Compound; Space group; Case; Theory; Remark; Result; measured
Cu1 O2 Sn1; P4mm, no. 99; -3% uniaxial strain along [100], other dimensions held; LDA+SOC; -; "density of states within about 0.2 eV of the Fermi level 0.401 states/eV per atom; mean Fermi velocity 3.601 10⁵ m/s"; -
ScGa2AlN4; P-42m; -; r2SCAN; -; "elastic constant C13 149.0 GPa; elastic constant C33 242.1 GPa; elastic constant C44 114.2 GPa; Poisson's ratio (Hill average) 0.307; longitudinal speed of sound in a polycrystal 7.883 km/s; transverse speed of sound in a polycrystal 4.163 km/s"; -
O5 Ta1 V1; P2_1/m, no. 11; at 20 GPa; PBEsol; -; theoretical band gap 1.65 eV; -
8H-silicon carbide; -; started as P63mc (form 1); PBEsol; -; volume 10.4 Å³/atom; volume 10.34 Å³/atom (8-layer polytype, diffraction)
scandium chloride (ScCl3); R-3, no. 148; -; PBE+D3(BJ); doubtful; volume 25.8 Å³/atom; volume 26.11 Å³/atom (293 K, diffraction)
Cd1 Hg1 S1 Se1; R3m, no. 160; -; HSE06; -; theoretical smallest direct gap 0.789 eV; -
NiCu5Al2; R-3m; -2% biaxial strain in the (11-20) plane; EAM (force field); -; volume 12.8 Å³/atom; -
Ge1 Si1; P3m1, no. 156; -1.5% biaxial strain in the (11-20) plane; PBEsol; -; strain normal to the (11-20) plane 0.820 %; -
Ga5 In1 N8 Sc2; P-42m, no. 111; -; HSE06; -; theoretical band gap 3.25 eV; -
Ba1 Hf2 O6 Sr1; P4/mmm, no. 123; -0.8% biaxial strain in the (001) plane; PBE; doubtful; hole mass (harmonic mean over directions) 1.278 m_e; -
S; P3221; -; r2SCAN; without LO-TO splitting; highest zone-center phonon frequency 492 cm-1; S (Fddd): highest zone-centre phonon 476.8 cm⁻¹ (vibrational spectroscopy below 20 K)
Pd1 Si3 Ti2 V2; Pm, no. 6; +2% uniaxial strain along [001]; r2SCAN; -; "density of states within about 0.2 eV of the Fermi level 0.676 states/eV per atom; energy relative to the unstrained cell 2.270 meV/atom; uniaxial stress, positive in tension 2.562 GPa"; -
Mn1 Zn3; P4/mmm, no. 123; -; revPBE; -; "density of states within about 0.4 eV of the Fermi level 0.423 states/eV per atom; largest spin moment on one atom 3.094 μB"; Mn1 Zn3 (α): ordered moment 2.5 μB (for Mn, neutron diffraction)
Fe2 Na1 S4; P2/m, no. 10; -; PBE; -; formation energy -0.53 eV/atom; -
hcp Cu; P63/mmc; -1.6% biaxial strain in the (0001) plane; GFN1-xTB (tight binding); -; volume 13.8 Å³/atom; unstrained Cu (Fm-3m): volume 11.60 Å³/atom (diffraction)
Mo1 Re1 S2 Se2; P3m1, no. 156; -; SCAN; -; density of states within about 0.2 eV of the Fermi level 0.438 states/eV per atom; -
Ag1 Co4; C2, no. 5; +2.25% shear strain between [100] and [010]; EAM (force field); -; "energy relative to the unstrained cell 0.946 meV/atom; shear stress 1.079 GPa"; -
Ga1 Mg2 P4 V1; I-4, no. 82; +1% biaxial strain in the (100) plane; r2SCAN; -; lowest optical phonon at the zone centre (negative if imaginary) 97.34 cm⁻¹; -
lutetium scandate (LuScO3); P3m1, no. 156; -; MACE-MPA-0 (machine-learned potential); -; "elastic constant C11 268.2 GPa; elastic constant C12 147.4 GPa; elastic constant C13 107.9 GPa; elastic constant C33 189.9 GPa; elastic constant C44 85.76 GPa"; -
Mn3CoN; R3m; -; PBEsol; -; "density of states within about 0.2 eV of the Fermi level 1.494 states/eV per atom; spin polarisation near the Fermi level 14.26 %; largest spin moment on one atom 1.338 μB"; -
La1 O1 S1; Cmce, no. 64; -0.75% biaxial strain in the (001) plane; r2SCAN; -; "energy relative to the unstrained cell 1.232 meV/atom; mean in-plane stress, positive in tension -1.282 GPa"; -
Al2 Co4 Nb1 Ti1; P-4m2, no. 115; -; PBE; -; "lattice constant a 3.564 Å; lattice constant c 8.109 Å; density 6.939 g/cm³; mean distance to the nearest neighbour 2.521 Å; shortest distance from Co to its first shell of neighbours 2.520 Å; longest distance from Co to its first shell of neighbours 2.733 Å"; -
C1 Hf1 N2 Ta2; P3m1, no. 156; -; PBEsol; -; formation energy -1.19 eV/atom; -
Sc2YInO6; R3; +1.5% biaxial strain in the (0001) plane, other dimensions held; PET-OMAD-S (machine-learned potential); -; "energy relative to the unstrained cell 7.118 meV/atom; mean in-plane stress, positive in tension 5.980 GPa"; -
Cu1 In1 O1; C2/c, no. 15; at 4 GPa; r2SCAN; -; "lattice constant a 6.832 Å; lattice constant b 5.996 Å; lattice constant c 10.33 Å; density 6.412 g/cm³; mean distance to the nearest neighbour 1.983 Å; shortest distance from In to its first shell of neighbours 2.279 Å"; -
GaAl2BN4; P3m1; -; MACE-MPA-0 (machine-learned potential); -; "elastic constant C11 230.8 GPa; elastic constant C12 239.5 GPa; elastic constant C13 83.30 GPa; elastic constant C33 450.0 GPa; elastic constant C44 79.47 GPa"; -
rock-salt SnSb; Fm-3m; +1% uniaxial strain along [001]; WC; -; "density of states within about 0.2 eV of the Fermi level 0.474 states/eV per atom; mean Fermi velocity 13.12 10⁵ m/s"; -
B2 NiGa; Pm-3m; -; SevenNet-0 (machine-learned potential); -; volume 12.4 Å³/atom; volume 12.09 Å³/atom (diffraction)
C2 Cd2 Co3 Ni3; Pmmm, no. 47; -; MACE-MPA-0 (machine-learned potential); -; formation energy 0.10 eV/atom; -
Se7 Te1 W4; Cm, no. 8; +2.4% biaxial strain in the (100) plane; GFN1-xTB (tight binding); doubtful; mean electron effective mass 0.67 m_e; -
Ta2VN3; Immm; -; MACE-MPA-0 (machine-learned potential); doubtful: it relaxed to a cell whose proportions differ from the given one's by over 8%; volume 10.2 Å³/atom; -
Al1 N4 Sc3; P-43m, no. 215; -1.5% uniaxial strain along [110]; r2SCAN; -; mean electron effective mass 0.49 m_e; -